Calculated properties

Q: What does HSE give for Ba2Pt(OH)2S2 in C2/m, #12?
A: The theoretical smallest direct gap is 2.71 eV.

Task: estimate the HSEsol result for Cd2ScTaO6 in P-31c.
Answer: total magnetic moment per atom 0.00 μ_B/atom

Task: estimate the r²SCAN result for the (110) surface of YCu3V4O12 in Im-3.
Answer: surface energy σ 1.22 J/m^2

Task: estimate the r²SCAN result for MgMnW3N5 in R3m.
Answer: mean atomic volume 10.0 Å³/atom

Task: estimate the r2SCAN+rVV10 result for Cs2HfO3 in Cmcm, #63.
Answer: modulus of rigidity (G) 11 GPa and Young's modulus (Y) 30 GPa

Q: What does r²SCAN give for ZrMnP in Pnma?
A: The modulus of rigidity (G) is 112 GPa and the Young's modulus (Y) is 271 GPa.

Task: estimate the r2SCAN+rVV10 result for the (10-13) surface of Ba5Ru2O9I2 in P63mc (remark: may be polar).
Answer: surface energy σ 0.83 J/m^2

Q: What does r²SCAN give for Zr7RhIn2 in P4/mmm, #123?
A: The mean atomic volume is 21.4 Å³/atom.

Task: estimate the HSE result for Ag3InSb2S6 in R3, #146.
Answer: theoretical smallest direct gap 2.05 eV

Task: estimate the r²SCAN result for TbPdTl in P-62m.
Answer: mean atomic volume 22.1 Å³/atom
Measurements on TbPdTl (P-62m) find a volume of 21.80 Å³/atom (diffraction).

Q: What does r2SCAN+rVV10 give for the (21-34) surface of InGeTe2 in R-3m?
A: The surface energy σ is 0.41 J/m^2.

Q: What does HSE06 with spin-orbit coupling where it matters, at 300 K give for Mg3SeS2 in Cmcm (carriers: holes)?
A: The m*_DOS,h (HSE06) is 1.32 m₀.

Q: What does r²SCAN give for the (110) surface of ScCo2Al in Fm-3m?
A: The surface energy σ is 1.95 J/m^2.

Task: estimate the r²SCAN result for L12 LiAu3.
Answer: Wulff-shape surface energy Σγ_hkl A_hkl/ΣA_hkl 0.94 J/m^2, dominant facet family's share of the equilibrium crystal shape (ECS) area 60 %, equilibrium crystal shape (ECS) flatness 1, crystal elongation from the Wulff construction 1, ECS sphericity 0.94 and energy of formation for a particle 5 nanometres in size -0.244 eV/atom

Task: estimate the r²SCAN result for VRh3 in Pm-3m.
Answer: B0 280 GPa

Q: What does r2SCAN+U+rVV10 give for CuTcO4 in P63mc, #186?
A: The theoretical smallest direct gap is 1.83 eV.

Task: estimate the r²SCAN result for CuInZrSeS2 in Cmcm, #63.
Answer: density ρ 5.11 g/cm3, energy relative to the most stable decomposition products 82 meV/atom and crystal binding energy relative to isolated atoms 4.45 eV/atom

Task: estimate the HSE result for α-AlF3 in R-3c, #167.
Answer: theoretical smallest direct gap 10.53 eV
In the lab, it shows a band gap of 11.0 eV (approximate value).

Q: What does r2SCAN+rVV10 give for TlMg2AlTe4 in I-42m, #121?
A: The theoretical E_gap is 1.49 eV.

Task: estimate the HSE result for Cs3Rb(SO4)Te in Pmc21.
Answer: theoretical E_gap 3.20 eV

Q: What does r²SCAN give for BaMo4N6 in Pmm2, #25?
A: The B0 is 208 GPa.

Q: What does r2SCAN+U give for Na3Al2V3O12 in Ia-3d?
A: The total magnetic moment per atom is 0.00 μ_B/atom.

Q: What does r²SCAN give for the (101) surface of Ba3Zr2O6 in I4/mmm?
A: The surface energy σ is 0.83 J/m^2.

Q: What does r²SCAN give for Nd3Ni7B2 in P63/mmc, #194?
A: The modulus of rigidity (G) is 60 GPa and the Young's modulus (Y) is 158 GPa.